Simulation summary

Q: What does Boltzmann equation in r²SCAN give for Ga5O14SiSm3 in #143 (temperature: 300)?
A: The lattice thermal conductivity (κxx + κyy + κzz)/3 at 300 K in r2SCAN is 1.27 W/m-K, the r2SCAN BTE phonon thermal conductivity κph in the direction of poorest heat conduction at 300 K is 1.04 W/m-K, the r2SCAN Boltzmann-transport lattice thermal conductivity anisotropy (highest/lowest direction) at 300 K is 1.67, the r2SCAN average phonon linewidth-to-frequency ratio at 300 K is 5.3 % and the off-diagonal fraction κOD/κL at 300 K (BTE, r2SCAN) is 52 %.

Task: estimate the Boltzmann equation in r²SCAN result for aluminum orthotantalate in #12.
Answer: lattice thermal conductivity (κxx + κyy + κzz)/3 at 300 K in r2SCAN 17.8 W/m-K
As measured, it has a thermal conductivity of 3.9 W/(m K) (polycrystal, 94.5% dense, 298 K, laser flash with DSC heat capacity).

Q: What does Boltzmann equation in r²SCAN give for LiBiPt2O4 in P4/nmm (temperature: 300)?
A: The lattice thermal conductivity (κxx + κyy + κzz)/3 at 300 K in r2SCAN is 12.2 W/m-K.

Task: estimate the Boltzmann equation in r²SCAN result for Li2ZrF6 in P-31m (temperature: 300).
Answer: lattice thermal conductivity (κxx + κyy + κzz)/3 at 300 K in r2SCAN 3.6 W/m-K, r2SCAN BTE phonon thermal conductivity κph in the direction of poorest heat conduction at 300 K 3.33 W/m-K, r2SCAN Boltzmann-transport lattice thermal conductivity anisotropy (highest/lowest direction) at 300 K 1.24, r2SCAN average phonon linewidth-to-frequency ratio at 300 K 5.0 % and off-diagonal fraction κOD/κL at 300 K (BTE, r2SCAN) 12 %